DFT results

AlB2-type lutetium diboride [P6/mmm] by PBEsol => resistivity at 300 K 9.5 μΩ cm
rock-salt ScAs [Fm-3m], -2% biaxial strain in the (001) plane by r²SCAN => resistivity at 300 K 15.0 μΩ cm [measured: unstrained ScAs (Fm-3m): resistivity 219 μΩ cm (powder, 300 K, four-lead)]
ZrNbMoC2 [R3m] by PBEsol => resistivity at 300 K 24.1 μΩ cm
IrCuAl [P3m1] by PBEsol => resistivity at 300 K 17.6 μΩ cm
fluorite-type LaH2 [Fm-3m], +1% biaxial strain in the (001) plane by r²SCAN => resistivity at 300 K 22.2 μΩ cm [measured: unstrained LaH2 (Fm-3m): resistivity 30 μΩ cm (295 K)]
Hf3MoN4 [P-6m2], with the lattice vectors of Nb3MoN4 by PBEsol => resistivity at 300 K 64.5 μΩ cm
MoZr3N4 [P-6m2] by PBEsol => resistivity at 300 K 114.1 μΩ cm
yuanjiangite (AuSn), (11-20) biaxial strain, ε = +3% by PBEsol => resistivity at 300 K 11.5 μΩ cm [measured: unstrained AuSn (P63/mmc): resistivity 11.1 μΩ cm (298 K)]
delta′-LiAl3 [Pm-3m] by PBEsol => resistivity at 300 K 4.8 μΩ cm
WTaGe2Si2 [P4mm] by PBEsol => resistivity at 300 K 16.6 μΩ cm
W2VN3 [P-6m2], with the lattice vectors of Nb2VN3 by r²SCAN (remark: doubtful) => resistivity at 300 K 27.9 μΩ cm
ZrNb2C3 [P-3m1] by PBEsol => resistivity at 300 K 22.5 μΩ cm
CsCl-type IrAl by PBEsol => resistivity at 300 K 3.4 μΩ cm
TaHf2N3 [P-6m2], on the lattice of TaNb2N3 by PBEsol => resistivity at 300 K 25.3 μΩ cm
Ta2WRu [P4/mmm] by PBEsol => resistivity at 300 K 12.8 μΩ cm
rock-salt niobium carbide [Fm-3m], under uniaxial strain of -0.75% in the [001] direction by PBEsol => resistivity at 300 K 17.5 μΩ cm [measured: unstrained NbC (Fm-3m): resistivity 34 μΩ cm (293 K)]